First-principles data

## K5As2O4(N3)3 in Cm
LDA results
magnetic moment: 0.00 μB per atom

## Li6O(PO4)Cl in F-43m
r²SCAN results
magnetic moment: 0.00 μB per atom

## Na2CrMoS4 in P2/m
r²SCAN results
formation energy from the elements: -1.13 eV per atom

## KMo3S3 in P63/m
a Pourbaix diagram (r2SCAN, with tabulated energies of ions and oxides) results
fraction of non-O, non-H atoms dissolved or released as gas at pH 0 and 0 V: 36 %
volume ratio of oxygen-containing solid products to the parent phase at pH 0 and 0 V: 0.0
energy above the Pourbaix hull at pH = 0 and E = 0 V: 0.49 eV per atom

## AlPO4 in I-43m
r²SCAN results
formation energy from the elements: -2.83 eV per atom
experiment: AlPO4 (phase not stated): formation enthalpy -1733.8 kJ/mol (single crystal, 298 K)

## CsH in P63/mmc
HSE06 results
calculated smallest direct band-gap energy E_g,dir: 3.98 eV
experiment: CsH (Fm-3m): band gap 4.4 eV (at zero pressure)

## Li2MgVH6 in R3
r²SCAN results
highest magnetic moment on any atom: 1.77 μB
magnetic polarization J: 0.39 T
energy change from FM to the most stable non-FM ordering: 6 meV per magnetic atom

## ordered AuI0.75Cl0.25 in Pmm2
rev-vdW-DF2 results
formation energy from the elements: -0.06 eV per atom

## LaAlHfO5 in C2/c
PBE results
magnetic moment: 0.00 μB per atom

## RePt8Pb in P4/m
PBE results
G: 44 GPa
E: 124 GPa

## Cr2TaO6 in P21
r2SCAN+U results
highest magnetic moment on any atom: 2.17 μB
magnetic polarization J: 0.62 T
energy change from FM to the most stable non-FM ordering: 3.8 meV per magnetic atom

## CsLiMg2Bi2 in P4/nmm
HSEsol results
calculated E_g: 1.22 eV